DFT results

## Al2InGaTe4 (I222)
LDA results
calculated energy band gap: 0.00 eV

## rock-salt BaSe (Fm-3m), (001) surface, 13.1 Å film
SevenNet-l3i5 (machine-learned potential) results
E_surf: 0.26 J m⁻²

## Cd₅STe₄ (Cm, no. 8)
PBE results
a: 7.936 Å
b-axis length: 4.591 Å
c-axis lattice parameter: 18.90 Å
theoretical density: 5.380 g cm⁻³
nearest-neighbor distance averaged over all atoms: 2.772 Å
average distance d_avg from S to the 4 nearest atoms: 2.684 Å

## NiCuAl₂ (P4/mmm, no. 123), substitutional Ga impurity at the Al site, 6.25% Ga
PBE results
DOS within ~0.4 eV of EF: 0.237 states/eV per atom

## Mo₂S₃Se (Pm, no. 6), neutral missing S atom (site 1 of 3), 36-atom cell, from the pure elements
rVV10 results
formation enthalpy: 3.09 eV

## NaCl-type SnSb
PBEsol results
DOS within ~0.4 eV of EF: 0.468 states/eV per atom

## InGaO₃ (R3c, no. 161)
PW91 results
ΔEf: -1.69 eV per atom

## LiBiO₃ (R3̄c, no. 167), (112̄0) facet, 5.5 Å film
PBEsol results
CBM depth below vacuum: 6.83 eV

## In₂Ga₂BAlAs₆ (Cm, no. 8)
optB88-vdW results
E_mix (ref. In₂Ga₃AlAs₆ and In₂B₃AlAs₆, both Cm): 7.253 meV per atom

## NaMoO₂ (R3̄m, no. 166), (112̄0) facet, 4.2 Å film
PBEsol results
DOS within ~0.2 eV of EF: 0.614 states/eV per atom

## Nb2MoCN2 (P-6m2)
PBE results
DOS within ~0.2 eV of EF: 0.322 states/eV per atom
shear modulus (VRH average): 192.2 GPa
Young's modulus (Voigt–Reuss–Hill average): 477.9 GPa
elastic stiffness c11: 544.5 GPa
elastic stiffness c12: 203.9 GPa
elastic stiffness c13: 147.3 GPa

## CdTe (P3m1, no. 156), neutral missing Te atom, 36-atom cell
PBE results
average outward displacement of the defect's nearest neighbors: -0.321 Å
max. displacement of host atoms: 0.821 Å

## zircon-type YVO₄
PBEsol results
V/N: 13.1 Å3/atom
lab value: volume = 13.28 Å³/atom (diffraction)

## B20 NiSi (P2₁3, no. 198), (001) facet, 11.2 Å film
WC results
calculated energy band gap: 0.00 eV
lab value: bulk NiSi (Pnma): band gap = 0 eV (a metal, no gap)

## ScGaYAlN₄ (Pm, no. 6)
r2SCAN results
static dielectric constant κ: 12.4

## AgCu₂Sn (Pmn2₁, no. 31), (100) facet, 4.4 Å film
revPBE results
work function Φ: 4.34 eV

## Sn₂GeSi₅ (R3m, no. 160), substitutional As impurity at the Si site (site 5 of 5), 1 in 20
PET-OMat-S (machine-learned potential) results
ΔE_sub: 0.12 eV

## Cd₂SnO₄ (Pbam, no. 55), neutral Sn-on-Cd antisite defect, 28-atom cell, from the pure elements
PBEsol+D3(BJ) results
remark: doubtful: it includes the strain energy of another functional's geometry
formation enthalpy: -0.23 eV

## In3AlP4 (Pmm2), neutral P vacancy (next to 4 In), 32-atom cell
HSE06 results
calculated largest energy gap near the Fermi level: 0.618 eV
calculated energy gap between occupied and unoccupied states: 0.185 eV
net spin magnetic moment per cell: 1 μB
highest spin moment of any atom: 0.067 μB
lab value: In3AlP4 (alloy, P63mc): band gap = 2.05 eV (nanostructure, 300 K, cathodoluminescence)

## vacancy-ordered double perovskite Cs₂SnCl₆, (110) facet, 14.6 Å film
vdW-DF-cx results
remark: doubtful: it includes the strain energy of another functional's geometry
E_surf: 0.23 J m⁻²

## wurtzite GaP
HSE06@PBE results
calculated energy band gap: 2.05 eV
lab value: GaP (P63mc): band gap = 2.19 eV (nanostructure, film, 10 K, photoluminescence excitation)

## LiF (Fm3̄m, no. 225), (001) facet, 22.0 Å film
rSCAN results
ionization energy: 8.17 eV
lab value: LiF (Fm-3m): ionisation energy = 12 eV (approximate value, top of F 2p valence band)

## MoSi₂ (Fmmm, no. 69), neutral Si-on-Mo antisite defect, under +0.75% of biaxial strain in the (110) plane, 27-atom cell
PBE results
average outward displacement of the defect's nearest neighbors: 0.038 Å
max. displacement of host atoms: 0.056 Å

## TlGaTe₂ (I4/mcm, no. 140), (101) facet, 7.9 Å film
HSE06@PBE results
calculated energy band gap: 1.33 eV
lab value: bulk TlGaTe2 (I4/mcm): band gap = 0.84 eV (thermal gap from electrical transport)